First-principles data

tetragonal Sr$_2$ZrSnO$_6$ (space group P4mm, #99)
functional: rev-vdW-DF2
remark: doubtful: it includes the strain energy of another functional's geometry
E − E(Amm2): -0.58 meV atom⁻¹

tetragonal Bi$_2$O$_2$BrI (space group P4mm, #99)
functional: MACE-MPA-0+D3(BJ) (machine-learned potential)
remark: without LO-TO splitting
maximum zone-center phonon frequency (no LO-TO splitting): 454 cm^-1

hexagonal nickel monophosphide (NiP) (space group P6$_3$/mmc, #194)
functional: DFT-PBE
lowest ω$_{opt}$(Γ) (< 0 if imaginary): 101.3 cm^-1

NaSbO2 (space group P4mm), +1% biaxial strain in the (110) plane
functional: DFT-PBEsol
lowest ω$_{opt}$(Γ) (< 0 if imaginary): 182.9 cm^-1

rhombohedral PtCoOSe (space group R3m, #160)
functional: PET-MAD-S 1.6 (machine-learned potential)
G$_H$: 64.73 GPa
polycrystalline Young's modulus (Hill): 172.7 GPa
C$_{11}$: 214.9 GPa
C$_{12}$: 121.8 GPa
C$_{13}$: 110.7 GPa
C$_{33}$: 543.4 GPa

trigonal GeTi$_3$O$_8$ (space group P312, #149), -1.5% strain applied along the [0001] axis
functional: DFT-PBEsol
average strain perpendicular to the loading direction: 0.577 %

SnBeS2 (space group Cm)
functional: MACE-MPA-0+D3(BJ) (machine-learned potential)
E$_f$: -0.61 eV/atom

rhombohedral YIn$_3$O$_6$ (space group R3, #146), keeping the BiIn$_3$O$_6$ lattice
functional: HSE06@PBE
calculated E$_{gap}$: 3.25 eV

monoclinic HfSi$_2$O$_6$ (space group C2, #5), keeping the GeSi$_2$O$_6$ lattice
functional: DFT-r2SCAN
average electron effective mass: 0.52 m_e

trigonal CaMg$_2$As$_2$ (space group P$\bar{3}$m1, #164), (0001)-plane biaxial strain: -0.8%
functional: DFT-PBEsol
calculated lowest direct band-gap energy E$_{dir}$: 1.689 eV

orthorhombic HfMoSi (space group Pnma, #62), applied [010]–[001] shear of +4.5%
functional: DFT-PBEsol
calculated E$_{gap}$: 0.00 eV

monoclinic Lu$_2$TaNbO$_8$ (space group P2, #3)
functional: DFT-r2SCAN
calculated lowest direct band-gap energy E$_{dir}$: 4.213 eV

β-quartz silica
functional: DFT-PBE
E − E(C2/c): 2.30 meV atom⁻¹

WMoSe$_4$, free-standing 2D crystal
functional: PW91
hole effective mass m$_h$* harmonically averaged over directions: 0.543 m_e

rhombohedral EuSmCo$_5$Zn$_2$ (space group R$\bar{3}$m, #166)
functional: PBE+U
volume per atom: 15.7 Å3/atom

Ba4As3 (space group I-43d), -1.5% uniaxial strain along [001]
functional: DFT-PBE
calculated E$_{gap}$: 0.00 eV

Cu7MnAs4 (space group P-42m), at 1 GPa
functional: DFT-PBE
volume per atom: 16.4 Å3/atom

trigonal In$_3$NPAs (space group P3m1, #156)
functional: DFT-PBE
volume per atom: 23.7 Å3/atom

orthorhombic Fe$_2$CoNi$_5$ (space group Pmmm, #47)
functional: SevenNet-0 (machine-learned potential)
volume per atom: 11.1 Å3/atom

tetragonal Mg$_{14}$CuFeO$_{16}$ (space group P4/mmm, #123)
functional: DFT (LDA)
remark: doubtful
spin polarization near the Fermi level: -40.51 %

cubic Sr$_2$MnReO$_6$ (space group Fm$\bar{3}$m, #225)
functional: DFT-PBEsol
remark: doubtful
magnetic moment per atom: 0.15 μB per atom
expt.: Sr2MnReO6 (double perovskite, P21/c): saturation moment per atom 0.28 μB (4.2 K, at 5 T)

rutile-type magnesium fluoride
functional: DFT-PBE
lowest ω$_{opt}$(Γ) (< 0 if imaginary): 92.18 cm^-1
⟨ε$_∞$⟩: 2.003
long-wavelength refractive index n$_∞$ averaged over polarisation directions: 1.415
birefringence (n$_e$ − n$_o$): 0.014
expt.: electronic permittivity 1.9 (rutile), refractive index 1.378 (rutile), size of the birefringence 0.012 (single crystal, at 589.3 nm)

Al4PAs2Sb (space group Pmm2)
functional: PET-OMat-S (machine-learned potential)
bulk modulus B$_0$: 65 GPa

anticotunnite cesium selenide
functional: DFT-PBE
calculated lowest direct band-gap energy E$_{dir}$: 1.836 eV

nevskite (bismuth monoselenide), (0001)-plane biaxial strain: -1%
functional: GFN1-xTB (tight binding)
volume per atom: 26.5 Å3/atom
expt.: unstrained BiSe (Fm-3m): volume 26.87 Å³/atom (diffraction)

monoclinic zinc metasilicate (ZnSiO$_3$) (space group C2/m, #12), +2% strain applied along the [010] axis
functional: rigid-ion Morse (force field)
remark: doubtful: it relaxed to a cell whose proportions differ from the given one's by over 8%
lowest ω$_{opt}$(Γ) (< 0 if imaginary): 106.5 cm^-1

rhombohedral alumina (Al$_2$O$_3$) (space group R3m, #160), +2.4% strain applied along the [0001] axis
functional: PBE+D4
calculated E$_{gap}$: 4.11 eV
expt.: unstrained Al2O3 (phase not stated): band gap 8.8 eV

rhombohedral Ga$_2$CS (space group R3m, #160)
functional: MS2
volume per atom: 16.4 Å3/atom

monoclinic WSn$_3$STe$_7$ (space group Pm, #6)
functional: r²SCAN+rVV10
ρ$_{calc}$: 6.661 g cm⁻³
average nearest-neighbor distance ⟨d$_{NN}$⟩: 2.781 Å
unit cell dimension a: 7.246 Å
cell parameter along the b axis: 3.959 Å
unit-cell parameter c: 12.98 Å
lattice angle β of the conventional cell: 101.2 °

In5Al3P7As (space group Cm), +3% biaxial strain in the (001) plane
functional: PBE0@PBE
calculated E$_{gap}$: 2.43 eV

monoclinic HZO (HfZrO$_4$) (space group Pc, #7)
functional: DFT-PBE
calculated lowest direct band-gap energy E$_{dir}$: 4.228 eV

rock-salt lithium chloride (space group Fm$\bar{3}$m, #225)
functional: PET-MAD-S 1.6 (machine-learned potential)
G$_H$: 22.96 GPa
polycrystalline Young's modulus (Hill): 56.57 GPa
C$_{11}$: 61.71 GPa
C$_{12}$: 21.91 GPa
C$_{44}$: 25.26 GPa
Hill-averaged Poisson ratio: 0.232
expt.: shear modulus 19.3 GPa, Young's modulus 47.97 GPa (NaCl structure, polycrystal, 298 K, Voigt-Reuss-Hill average of single-crystal constants, from single-crystal elastic constants), C11 49.4 GPa (rock-salt, single crystal, 298 K), C12 22.8 GPa (rock-salt, single crystal, 298 K), C44 24.95 GPa (single crystal, 300 K), Poisson's ratio 0.248 (NaCl structure, polycrystal, 298 K, Voigt-Reuss-Hill average of single-crystal constants, from single-crystal elastic constants)